1. monoclinic CsBe$_{6}$Si$_{9}$P$_{15}$ (Cm, monoclinic): r²SCAN+rVV10 atomic volume 18 A^3/atom
2. cubic Mn$_{3}$Fe$_{4}$Co$_{9}$ intermetallic (Pm-3m, cubic), isolated Cu solute atom: r2SCAN meta-GGA Cu solution energy E$_{sol}$ 0.81 eV, solution energy of Cu referenced to its chemical potential at saturation 0.81 eV, Cu-induced volume change per dopant atom 1.2 Å3, heat of solution at saturation minus that from the element 0.00 eV
3. iridium copper boride (Ir₂CuB) (Cmcm), slab: large: r2SCAN meta-GGA (remark: −1.41 eV on another face) energy of adsorption of NH$_{3}$ (r²SCAN meta-GGA) -0.84 eV
4. pyrochlore Y$_{2}$V$_{2}$O$_{7}$: HSE06 hybrid DFT largest atom-resolved magnetic moment 0.83 Bohr magnetons, saturation magnetisation μ_0M_s 0.19 T, energy gain of the FM state over the most stable alternative spin configuration 5 meV per magnetic atom
5. MgTe (P4/nmm): r²SCAN+rVV10 magnetic moment per atom 0.0 μB/atom
6. orthorhombic palladium sulfide Pd$_{3}$S (Cmcm, orthorhombic): r2SCAN meta-GGA elastic shear modulus 42 GPa, modulus of elasticity 114 GPa
7. Ta2FeCo3Al2 (Pn-3m), neutral Fe vacancy: r2SCAN meta-GGA change in total cell magnetization due to one vacancy -1.92 Bohr magnetons
8. orthorhombic samarium hafnium tantalum oxide SmHfTaO$_{6}$(201) slab (P2$_{1}$2$_{1}$2$_{1}$, orthorhombic), against: GaAs: band alignment (HSE06, as a correction to r²SCAN) (remark: about 0.4 eV less on a face of like energy) lower of the electron and hole barriers from GaAs (HSE06, most stable facet) 2.04 eV
9. monoclinic zinc beryllium telluride ZnBe$_{2}$Te$_{3}$ (Cc, monoclinic): r2SCAN meta-GGA ΔH$_{f}$ -0.5 eV atom⁻¹
10. rhombohedral Sc$_{5}$B$_{4}$N$_{2}$H$_{2}$ (R-3m, rhombohedral): r2SCAN meta-GGA ΔH$_{f}$ -1.2 eV atom⁻¹
11. orthorhombic Co$_{2}$NiIr intermetallic (Cmcm, orthorhombic): r2SCAN meta-GGA compression modulus 250 GPa
12. Ni2TiSi2O8 (C2/m): r²SCAN+U elastic shear modulus 101 GPa, modulus of elasticity 258 GPa
13. cubic BaSrMgMoO$_{6}$ (F-43m, cubic): r2SCAN meta-GGA calculated minimum direct band gap 2.52 eV
14. ScGa3O6 (Pna21): PBE0 calculated band gap 5.8 eV
15. rhombohedral sodium mercury tin fluoride Na$_{2}$HgSn$_{2}$F$_{12}$ (R-3, rhombohedral): r²SCAN+rVV10 mass density 4.97 g/cm^3, E$_{hull}$ (compound itself excluded from the hull) 3 meV/atom, E$_{coh}$ per atom 3.88 eV atom⁻¹
16. triclinic Ni(HF$_{2}$)$_{3}$ (P-1, triclinic): r²SCAN+U ΔH$_{f}$ -1.7 eV atom⁻¹
17. trigonal magnesium platinum molybdenum oxide MgPtMoO$_{6}$ (P312, trigonal): r2SCAN meta-GGA elastic shear modulus 55 GPa, modulus of elasticity 144 GPa
18. orthorhombic potassium oxide K$_{2}$O$_{2}$ (Cmce, orthorhombic): r2SCAN meta-GGA atomic volume 19 A^3/atom; vs observed: volume = 19.10 Å³/atom (diffraction)
19. phenakite-type BeP$_{2}$N$_{4}$: r²SCAN+rVV10 magnetic moment per atom 0.0 μB/atom
20. tetragonal ScW$_{2}$Mo intermetallic (P4/nmm, tetragonal), (001)-oriented surface: r2SCAN meta-GGA surface formation energy 0.8 J m⁻²
21. rhombohedral Tl$_{2}$SrSb$_{4}$O$_{12}$ (R-3, rhombohedral): r²SCAN+rVV10 ΔH$_{f}$ -1.8 eV atom⁻¹
22. triclinic MgWO$_{4}$·H$_{2}$O (P-1, triclinic): HSE06 hybrid DFT calculated band gap 6.6 eV
23. orthorhombic Mn$_{5}$Ga$_{12}$ intermetallic (Amm2, orthorhombic), (120)-oriented surface: r2SCAN meta-GGA surface formation energy 0.9 J m⁻²
24. orthorhombic Ac$_{3}$SiS$_{2}$ (Pmma, orthorhombic): r2SCAN meta-GGA compression modulus 64 GPa
25. tetragonal nickel manganese thorium nitride Ni$_{2}$Mn$_{2}$Th$_{5}$N$_{9}$ (I4/mmm, tetragonal): r²SCAN+rVV10 magnetic moment per atom 0.0 μB/atom
26. KHf4Nb2N9 (C2/m): r2SCAN meta-GGA mass density 7.05 g/cm^3, E$_{coh}$ per atom 6.63 eV atom⁻¹
27. CsRb2NaW2S8 (P-3m1): HSE06+D3 atomic volume 29 A^3/atom
28. orthorhombic rubidium gold oxide RbAuO$_{2}$ (Cmcm, orthorhombic): r2SCAN meta-GGA atomic volume 22 A^3/atom; vs observed: volume = 20.89 Å³/atom (diffraction)
29. Co3NiAlSi3 (R3), (10-11) surface: r2SCAN meta-GGA (remark: on the CoAl side of (10−11), next to Al and Co) energy of dissociatively adsorbed CH$_{4}$ with adjacent fragments, using the r²SCAN functional -0.19 eV
30. tetragonal ZnNi(CN)$_{4}$ (P4$_{2}$/mcm, tetragonal): HSEsol atomic volume 18 A^3/atom
31. orthorhombic RbYGeO$_{4}$(010) slab (Pnma, orthorhombic): r²SCAN+rVV10 (remark: may be polar) surface formation energy 0.9 J m⁻²
32. tetragonal Zr$_{30}$Ag$_{5}$In$_{12}$Ga intermetallic (I422, tetragonal), (110)-oriented surface: DFT (PBEsol) surface formation energy 1.6 J m⁻²